DFT results

* LaNb₂Al₄ [I4/mmm, no. 139]: DFT-PBEsol wavenumber of the lowest-lying optical phonon at the Brillouin zone centre (negative if imaginary) 111.0 cm⁻¹, e-ph resistivity at room temperature (I ∥ ab) 87.50 micro-ohm cm, ρph(300 K) along c 42.96 micro-ohm cm, electron-phonon mass enhancement parameter λ 0.897, mean free path of electrons at room temperature 2.219 nm
* w-BN [P63mc], +0.75% shear strain between [11-20] and [1-100]: DD-r²SCANH theoretical minimum vertical band gap 10.96 eV [measured: BN (hexagonal (h-BN), P63/mmc): smallest direct gap = 6.45 eV (film, doped, 300 K, photocurrent excitation spectroscopy)]
* Ca₂MgSbBi [Cmc2₁, no. 36]: PET-OMAD-S+D3(BJ) (machine-learned potential) Voigt–Reuss–Hill shear modulus 28.11 GPa, E_Hill 68.06 GPa, isotropic Poisson ratio (VRH) 0.211, longitudinal sound velocity vl (polycrystalline) 3.827 km/s, speed of sound (shear waves, polycrystal) 2.317 km/s, θD^el 252.3 K
* FeCo3Ga4 [P4/mmm]: MACE-MPA-0 (machine-learned potential) formation energy from the elements -0.24 eV atom⁻¹
* ordered RbHg₀.₅Zn₀.₅F₃ [Fm3̄m, no. 225]: DFT-PBEsol (remark: without LO-TO splitting) highest Γ-point phonon frequency 482 cm⁻¹
* Zn₆In₂N [Fm3̄m, no. 225]: DFT-HSE06 bulk modulus B 75 GPa
* InGa₂BSb₃P [Cm, no. 8]: SOGGA wavenumber of the lowest-lying optical phonon at the Brillouin zone centre (negative if imaginary) 22.53 cm⁻¹
* Sc₂MnRu₂Sn [C2/m, no. 12]: PET-OMat-S (machine-learned potential) maximum phonon frequency at Γ (simulation cell) 269.1 cm⁻¹, mixing energy relative to Sc₂Ru₃Sn and Sc₂Mn₃Sn in the P3̄m1 structure -46.84 meV per atom
* NiAs-type PtSn: PET-OMat-S (machine-learned potential) atomic volume 20.8 Å³ per atom [measured: volume = 19.91 Å³/atom (diffraction)]
* ZrSSe [R-3m], on the lattice of PtSSe: rVV10 (remark: without LO-TO splitting) highest Γ-point phonon frequency 347 cm⁻¹
* TaRh₂Zn [P4/mmm, no. 123]: DFT-r2SCAN average DOS within approximately ±0.2 eV of the Fermi level 0.724 states/eV per atom, avg. Fermi velocity vF 4.549 10⁵ m/s, polarization-averaged intraband plasma energy 5.766 eV, intraband plasma frequency ωp (E ∥ ab) 5.380 eV, bare c-axis plasma frequency ωp,c 6.470 eV, directionally averaged resistivity–mean free path product 8.355 10⁻¹⁶ Ω m²
* TiRhZn [P3̄m1, no. 164]: TM atomic volume 14.3 Å³ per atom